{"formula": "Sc4GaAl3N8", "sg": "Pm", "case": "neutral N vacancy (V_{N}) (next to 2 Ga and 4 Sc), 32 atoms per supercell, pure elements as reference", "xc": "r2SCAN meta-GGA", "remark": "doubtful: it includes the strain energy of another functional's geometry", "formation enthalpy [eV]": 3.96}
{"formula": "BP", "case": "free-standing 2D crystal", "xc": "GFN1-xTB (tight binding)", "theoretical largest spacing between adjacent energy levels near the Fermi level [eV]": 0.848, "theoretical E_LUMO − E_HOMO [eV]": 0.848}
{"formula": "Nb2V2CN3", "sg": "Imm2", "case": "neutral Nb-on-vanadium antisite defect (Nb_{V}), 32 atoms per supercell, pure elements as reference", "xc": "r2SCAN+SOC", "remark": "doubtful: it includes the strain energy of another functional's geometry", "formation enthalpy [eV]": 0.06}
{"formula": "Ag6SbAsO8", "sg": "P23", "xc": "revTPSS", "atomic volume [A^3/atom]": 14.9}
{"formula": "(100) TiTa2Nb2N5 surface", "sg": "C2/m", "case": "3.5 Å thin film", "xc": "DFT (PBE)", "density of states N(E) averaged over approximately E_F ± 0.2 eV [states/eV per atom]": 0.361}
{"formula": "ZnSiN2", "sg": "P3m1", "case": "Mg incorporated on the Zn sublattice (Mg_{Zn}), on 1 of 9 sublattice sites", "xc": "PBE0@PBE", "theoretical largest spacing between adjacent energy levels near the Fermi level [eV]": 2.863, "theoretical E_LUMO − E_HOMO [eV]": 2.863}
{"formula": "PdNiSi2", "sg": "P21/m", "xc": "DFT (PBEsol)", "atomic volume [A^3/atom]": 13.2}
{"formula": "(10-10) hexagonal Na3Bi surface", "sg": "P6_3/mmc", "case": "14.0 Å thin film", "xc": "LAK", "vacuum work function [eV]": 3.17}
{"formula": "SiP", "case": "neutral P vacancy (V_{P}) (site 3 of 3) in a sheet, calculated in a cell of 36 atoms", "xc": "optB88-vdW", "remark": "doubtful: the k-mesh, or the interpolation on it, may be too coarse", "vacuum work function [eV]": 5.21}
{"formula": "(001) SnGe surface", "sg": "Pmma", "case": "12.3 Å thick hydrogen-passivated film", "xc": "PET-OMat-S (machine-learned potential)", "surface formation energy with respect to the bulk and H2 molecules [J m⁻²]": 0.682}
{"formula": "Ga2TeSe", "sg": "R3m", "case": "free-standing 2D crystal, N = 3 layers", "xc": "r2SCAN+D3(BJ)", "cleavage energy E_cl [J m⁻²]": 0.28}
{"formula": "Ge3Si3C2", "sg": "P3m1", "case": "neutral Si-on-Ge antisite defect (Si_{Ge}) (next to 1 Ge and 3 Si), calculated in a cell of 32 atoms", "xc": "MS2", "density of states N(E) averaged over approximately E_F ± 0.4 eV [states/eV per atom]": 0.100}
{"formula": "GaAlP2", "sg": "P-4m2", "case": "Hg substituting for Ga, 1 in 8", "xc": "DFT (PBEsol)", "unit-cell parameter a [angstrom]": 3.873, "c-axis length [angstrom]": 5.471, "average nearest-neighbor distance at the 4-coordinate dopant site [angstrom]": 2.500, "volume change per atom [%]": 1.140}
{"formula": "(010) Ru2PAs surface", "sg": "Pmc2_1", "case": "19.4 Å thin film", "xc": "vdW-DF-cx", "vacuum work function [eV]": 3.99}
{"formula": "(10-10) wurtzite CdTe surface", "sg": "P6_3mc", "case": "4.0 Å thin film", "xc": "PBEsol+D3(BJ)", "E_vac − E_VBM [eV]": 5.44, "measured": "CdTe (phase not stated): ionisation energy = 5.78 eV (p-type, quoted as hole affinity)"}
{"formula": "Mg2ZnO3", "sg": "Immm", "xc": "r2SCAN meta-GGA", "remark": "doubtful: it includes the strain energy of another functional's geometry", "heat of formation [eV atom⁻¹]": -2.49}
{"formula": "Mg2Zn3CdSSe5", "sg": "P3m1", "xc": "PET-OMAD-S (machine-learned potential)", "atomic volume [A^3/atom]": 24.0}
{"formula": "NbW2MoSe8", "sg": "P-6m2", "case": "neutral Nb-on-W antisite defect (Nb_{W}), 36 atoms per supercell, pure elements as reference", "xc": "rev-vdW-DF2", "formation enthalpy [eV]": -0.94}
{"formula": "FeAu7", "sg": "I4/mmm", "xc": "DFT (PBEsol)", "unit-cell parameter a [angstrom]": 5.666, "c-axis length [angstrom]": 8.249}
{"formula": "rock salt NiH", "xc": "DFT (PBEsol)", "unit-cell parameter a [angstrom]": 3.674, "crystallographic density D_x [g/cm3]": 7.994, "average nearest-neighbor distance [angstrom]": 1.837, "mean nearest-neighbour (NN) distance of nickel for a coordination number of 6 [angstrom]": 1.837, "measured": "a = 3.74 Å (powder, 120 K, neutron diffraction)"}
{"formula": "SrRu2As2", "sg": "I4/mmm", "xc": "r2SCAN+SOC", "theoretical band-gap energy [eV]": 0.00, "measured": "band gap = 0 eV (a metal, no gap)"}
{"formula": "(010) GeSiO4 surface", "sg": "Cmmm", "case": "6.1 Å thin film", "xc": "HSE06@PBE", "conduction band minimum below the vacuum level [eV]": 4.94}
{"formula": "rock-salt PbSe", "sg": "Fm-3m", "case": "(001) surface, 9.1 Å film", "xc": "RPBE", "conduction band minimum below the vacuum level [eV]": 3.46, "measured": "PbSe (Fm-3m): electron affinity = 4.2 eV"}
{"formula": "V2CN", "sg": "P4/mmm", "case": "(110) surface, 8.3 Å film", "xc": "DFT (PBE)", "surface energy per unit area [J m⁻²]": 1.08}
{"formula": "(11-20) BeSiP2 surface", "sg": "R3m", "case": "9.0 Å thin film", "xc": "DFT (PBEsol)", "E_vac − E_VBM [eV]": 5.33}
{"formula": "InBAl8As6Sb4", "sg": "Pm", "xc": "r2SCAN+rVV10", "remark": "doubtful: it includes the strain energy of another functional's geometry", "heat of formation [eV atom⁻¹]": -0.26}
{"formula": "ScInN2", "sg": "R-3m", "case": "C substituting for N (next to 6 In), 6.25% C", "xc": "AM05", "remark": "doubtful", "M_tot per cell [Bohr magnetons]": 0.001, "maximum local spin moment [Bohr magnetons]": 0.001}
{"formula": "β-InSe", "sg": "P6_3/mmc", "case": "free-standing 2D crystal, layer count 1", "xc": "revPBE+D3", "theoretical band-gap energy [eV]": 1.73, "measured": "bulk InSe (P63/mmc): band gap = 1.28 eV"}
{"formula": "(111) fcc Cu surface", "case": "8.3 Å thin film", "xc": "DFT (PBEsol)", "surface energy per unit area [J m⁻²]": 1.60, "measured": "Cu (Fm-3m): mean surface energy = 1.65 J/m² (solid-vapor)"}
{"formula": "FeCu3", "sg": "P4/mmm", "xc": "SevenNet-l3i5 (machine-learned potential)", "remark": "without LO-TO splitting", "highest Γ-point phonon frequency [1/cm]": 271}
{"formula": "MgH4O2Cl2", "sg": "C2/m", "case": "neutral interstitial Li atom (Li_{i}), 36 atoms per supercell, pure elements as reference", "xc": "PBE+D2", "remark": "doubtful: it includes the strain energy of another functional's geometry", "formation enthalpy [eV]": 0.97}
{"formula": "(101) C16 Al2Cu surface", "case": "9.4 Å thin film", "xc": "DFT (PBEsol)", "density of states N(E) averaged over approximately E_F ± 0.2 eV [states/eV per atom]": 0.413}